Calculated properties

With rigid-ion Morse (force field), we obtain for MgZn4O5 (I-4) a volume of 12 Å³ per atom.
Calculations on GeSi3C4 (R3m) with DFT-PBE yield a volume of 11 Å³ per atom.
With DFT (LDA), we obtain for the scandium aluminum nitride Sc$_{2}$AlN$_{3}$ (#12) a volume of 10 Å³ per atom.
With DFT (LDA), we obtain for Zr3S4Se2 (C2/m) a volume of 22 Å³ per atom.
Calculations on Al1 As3 In5 P2 Sb1 (#1) with PET-MAD-S 1.6 (machine-learned potential) yield a volume of 27 Å³ per atom.
Calculations on the aluminum gallium nitride AlGa$_{2}$N$_{3}$ (#36) with r2SCAN+D3(BJ) yield a volume of 11 Å³ per atom.
Calculations on the indium scandium aluminum nitride In$_{2}$Sc$_{3}$AlN$_{6}$ (#8) with SevenNet-l3i5 (machine-learned potential) yield a volume of 14 Å³ per atom.
With DFT-PBEsol, we obtain for Mn$_{2}$AlB$_{2}$ MAB phase a volume of 9 Å³ per atom. As measured, it has a volume of 9.35 Å³/atom (diffraction).
With DFT-PBEsol, we obtain for ZrCuSi2 (P4/nmm) a volume of 15 Å³ per atom.
Calculations on LuF3 (P-3m1) with PET-OMat-S (machine-learned potential) yield a volume of 14 Å³ per atom.
With DFT-PBE, we obtain for the cesium rubidium gallium sulfide CsRbGa$_{2}$S$_{4}$ (#5) a volume of 32 Å³ per atom.
Calculations on Tl3NbS2Se2 (Fmm2) with MACE-MPA-0 (machine-learned potential) (remark: doubtful: it relaxed to a cell whose proportions differ from the given one's by over 8%) yield a volume of 30 Å³ per atom.